Calculated properties

compound & symmetry & case & measured & theory & volume [Å³ per atom] \\
\hline
CsNaGeBr$_6$ & F$\bar{4}$3m, #216 & - & - & GGA-PBEsol & 35.3 \\
SnNiAg$_2$ & Fm$\bar{3}$m, #225 & - & - & MACE-MPA-0 (machine-learned potential) & 17.2 \\
Ni$_2$Co$_5$Fe$_9$ & P4/mmm, #123 & - & - & PET-OMat-S (machine-learned potential) & 11.5 \\
PtTi$_3$S$_8$ & R$\bar{3}$m, #166 & - & - & PET-MAD-S 1.6 (machine-learned potential) & 19.7 \\
ReNbB & Fmmm, #69 & +3% axial strain in the [001] direction & - & SevenNet-l3i5 (machine-learned potential) & 12.8 \\
TiSi & Cmmm & -1% biaxial strain in the (010) plane & - & optB86b-vdW & 14.4 \\
Ni$_3$MoGe$_2$Si$_2$ & Pm, #6 & - & - & PET-OMat-S (machine-learned potential) & 13.8 \\
rock-salt ScSb & Fm-3m & - & volume 24.87 Å³/atom (diffraction) & GGA-PBE & 25.6 \\
Zn$_3$MgO$_4$ & Cm, #8 & - & - & r²SCAN & 11.9 \\
Al$_2$In$_5$N$_5$Sb$_2$ & R3m, #160 & - & - & r²SCAN & 18.7 \\
PtHf$_2$Se$_4$Te$_2$ & P3m1, #156 & - & - & rev-vdW-DF2 & 25.1 \\
C15 Pt$_2$Na & Fd$\bar{3}$m, #227 & - & volume 17.45 Å³/atom (diffraction) & CHGNet 0.3.0 (machine-learned potential) & 18.6 \\